Measurements on CsH (Fm-3m) find a band gap of 4.4 eV (at zero pressure). DFT-HSE06 gives a (110)-oriented surface of B2 cesium hydride (15.8 Å film) (remark: doubtful: the cell, or its vacuum, may be too small for this result) a calculated band gap Eg of 2.8 eV.
DFT-HSE06 predicts that a (101)-oriented surface of Al2Co3Mn (space group #123) (5.4 Å film) has a calculated band gap Eg of 0.0 eV.
r2SCAN+SOC gives CuPtZn3 (space group #15) a calculated band gap Eg of 0.0 eV.
N12 gives CSSc2 (space group #194) a calculated band gap Eg of 0.0 eV.
DFT-PBEsol gives a (001)-oriented surface of CoPd2 (space group #139) (5.5 Å film) a calculated band gap Eg of 0.0 eV.
HSE12 gives a (10-10)-oriented surface of V2W (space group #194) (12.7 Å film) a calculated band gap Eg of 0.0 eV.
DFT-HSE06 predicts that the (11-20) surface of BaSrIrGa (space group R3m) (8.7 Å film) has a calculated band gap Eg of 0.0 eV.
TASK predicts that S3Se5 (space group #1) has a calculated band gap Eg of 1.0 eV.
HSEsol predicts that a (11-20)-oriented surface of CuGa4Ni2Y (space group #166) (8.1 Å film) has a calculated band gap Eg of 0.0 eV.
Measurements on Li2O (Fm-3m) find a band gap of 8.0 eV. DFT-r2SCAN gives α-lithia a calculated band gap Eg of 5.8 eV.
HSE03 gives a (010)-oriented surface of Co3FeGe (space group #63) (14.1 Å film) a calculated band gap Eg of 0.0 eV.
HISS predicts that AtH4N (space group #215) has a calculated band gap Eg of 3.6 eV.
DFT-HSE06 gives a (100)-oriented surface of K2PdS2 (space group #55) (13.6 Å film) a calculated band gap Eg of 1.5 eV.
DFT-HSE06 predicts that a (11-20)-oriented surface of GeO6SiSn (space group #149) (4.8 Å film) has a calculated band gap Eg of 3.4 eV.
DFT-HSE06 predicts that CuScSrTe3 (space group #11) has a calculated band gap Eg of 0.9 eV.
DFT-r2SCAN predicts that a (010)-oriented surface of Al5Co4Ir (space group #65) (10.1 Å film) has a calculated band gap Eg of 0.0 eV.